Computed values

HSE06 run on LiCuGa2Te4 (space group I-4) finished: magnetic moment per atom = 0.00 μB per atom
PBEsol run on SrBi2O4 (space group C2/m) finished: electron effective mass in the lightest direction = 0.26 m₀, electron effective mass in the heaviest direction = 6.44 m₀, electron effective mass for density of states calculations = 1.23 m₀, energy of the next band above the CBM at the same k-point, relative to the CBM = 0.42 eV, minimum energy separation to the next conduction band for states near the CBM = 0.23 eV, minimum eigenvalue of the hole effective-mass tensor = 1.36 m₀
r²SCAN run on Co2CuGa2Ge (space group Cmmm) finished: magnetic moment per atom = 0.00 μB per atom
r2SCAN+rVV10 run on KSrAs (space group Pnma) finished: formation energy per atom = -1.01 eV atom⁻¹
HSE06 run on SmOAt (space group P4/nmm) (remark: 4f levels left out) finished: computed Eg^dir = 3.99 eV
Boltzmann equation in PET-MAD, on a structure that the potential relaxed and DFT didn't run on monoclinic ZnWO4, temperature: 300 finished: proportion of lattice thermal conductivity due to interband phonon tunnelling at 300 K (Boltzmann transport, machine-learned interatomic potential) = 11 %, four-phonon scattering fraction for heat-carrying phonons at 300 K (BTE, MLIP) = 8 %, MLIP-BTE mean free path Λ50 at 50% thermal conductivity accumulation at 300 K = 8.2 nm
r²SCAN run on SrSbSeF (space group P4/nmm) finished: optical transmission window width above the lowest-energy plasmon = 0.00 eV, energy width of the hyperbolic regime = 1.80 eV, CIELAB chroma = 21, CIE 1976 lightness (L*) = 64, colour coordinate a* = 21, b* color value (+ yellow, − blue) = 5
HSE06 run on LaGeSbO6 (space group P312) finished: magnetic moment per atom = 0.00 μB per atom
HSE06 run on LuTiNbO6 (space group Cm) (remark: without LO-TO splitting) finished: top zone-centre optical mode = 838 cm-1
r2SCAN+rVV10 run on BaCrS2 (space group P4/nmm) finished: formation energy per atom = -1.67 eV atom⁻¹
r²SCAN run on Ta3Ga (space group Pm-3n), NM calculation finished: computed band gap Eg = 0.00 eV
r2SCAN+rVV10 run on KCu4S3 (space group P4/mmm) finished: computed band gap Eg = 0.00 eV [experiment: band gap 0 eV (metallic, no gap)]
r2SCAN+rVV10 run on PbSb2O6-type CaSb2O6 (space group P-31m) finished: static k value = 8.8
r²SCAN run on rock-salt ZrS (space group Fm-3m) finished: optical transmission window width above the lowest-energy plasmon = 0.31 eV, energy width of the hyperbolic regime = 0.00 eV, CIELAB chroma = 4, CIE 1976 lightness (L*) = 94, colour coordinate a* = -1, b* color value (+ yellow, − blue) = 4
r²SCAN run on ZrVO3(PO4) (space group P213) finished: ion-clamped dielectric constant = 3.30, lowest optical phonon frequency = 51 cm-1, highest zone-centre vibrational frequency including the LO shift = 1212 cm-1, largest principal refractive index = 1.82, largest principal Born effective charge of Zr = 6.83 e
r2SCAN+rVV10, averaged at 300 K run on alpha-V2O5 (space group Pmmn) finished: mean hole effective mass mh* = 2.59 m₀